Simulation summary

MACE-MPA-0 (machine-learned potential) predicts that ScZrGa2 (Pmmm) (-1% equibiaxial strain in (001)) has a volume of 18.6 Å³ per atom. PET-OMat-S (machine-learned potential) gives Pb5S2Se3 (R-3m) (+1.5% uniaxial strain along [11-20]) an energy relative to the unstrained cell of 0.889 meV/atom and a uniaxial stress, positive in tension of 0.682 GPa. DFT (PBE) predicts that Ta4WC5 (I4/m) (+3% axial strain in the [001] direction) has a density of states within about 0.2 eV of the Fermi level of 0.363 states/eV per atom and a uniaxial stress, positive in tension of 15.70 GPa. spline MEAM (force field) predicts that 2H-silicon has a volume of 20.1 Å³ per atom. In the lab, Si (Fd-3m) shows a volume of 20.02 Å³/atom (300 K, diffraction). DFT (PBEsol) predicts that TiSnSi2O8 (Immm) has a theoretical smallest direct gap of 1.877 eV. HSE06@PBE gives Ge3Si3N8 (C2) (on the lattice of Hf3Si3N8) a theoretical band gap of 3.00 eV. MACE-MPA-0 (machine-learned potential) gives InAlO3 (Pm-3m) (constrained to the LaAlO3 lattice) (remark: without LO-TO splitting) a top optical phonon of 610 cm⁻¹. HSE06@PBE predicts that silicon disulfide (SiS2) (P6222) has a theoretical band gap of 3.02 eV. MACE-MPA-0+D3(BJ) (machine-learned potential) gives WMoS4 (Pm) (+1.5% equibiaxial strain in (001)) an energy relative to the unstrained cell of 8.190 meV/atom and a mean in-plane stress, positive in tension of 4.771 GPa. DFT-LDA gives bismuth bromide (BiBr3) (P6322) (ε_biax = -4.5% in the (0001) plane, all other strains zero) a mean electron mass of 0.57 electron masses. r²SCAN+D4 gives Al2TeSe (P-6m2) (+1.5% shear strain between [11-20] and [0001]) (remark: doubtful) a mean electron mass of 0.48 electron masses. DFT (PBE) gives copper scandium oxide (CuScO2) (P-6m2) a density of 4.671 g/cm³, a mean distance to the nearest neighbour of 2.120 Å, a lattice constant a of 3.672 Å, a lattice constant c of 4.277 Å and a mean distance from the Sc site to its 4 nearest neighbours of 2.125 Å. DFT (PBE) predicts that Al2AsSb (R3m) (+2% equibiaxial strain in (11-20)) has a lowest optical phonon at the zone centre (negative if imaginary) of 62.16 cm⁻¹. DFT (PBEsol) gives ScAl3O6 (R3) (-1% biaxial strain in the (0001) plane) a theoretical band gap of 5.22 eV. r2SCAN meta-GGA gives InSc3N4 (P4/mmm) a theoretical smallest direct gap of 0.763 eV. optB88-vdW predicts that a 2D form of HfSeTe (both in-plane lattice constants changed by +3.6%) has an electron affinity of 5.08 eV.